Buckingham (force field) run on titania-II [Pbcn], -3% uniaxial strain along [010] finished: atomic volume = 9.9 Å^3/atom [expt.: unstrained TiO2 (P42/mnm): volume 10.39 Å³/atom (diffraction)]
WC run on In2AgLiS4 [I-4] finished: electron effective mass m* = 0.18 m₀